Benchmark for rhombohedral B13C2

Shear modulus. Calculations give 165 GPa with r²SCAN, 114.8 GPa with PET-MAD-S 1.6 (machine-learned potential), 131.1 GPa with HSE06 and 153 GPa with GGA-PBEsol. Experiment gives 203 GPa.

Young's modulus. Calculations give 284.3 GPa with PET-MAD-S 1.6 (machine-learned potential), 375.2 GPa with GGA-PBEsol, 399 GPa with r²SCAN and 331 GPa with HSE06. In the lab it is 475 GPa and 480 GPa.

Lattice constant a. Calculations give 5.656 Å with GGA-PBE and 5.648 Å with r²SCAN. Experiment gives 5.67 Å (rhombohedral, hexagonal axes) and 5.633 Å (rhombohedral, 300 K, X-ray diffraction).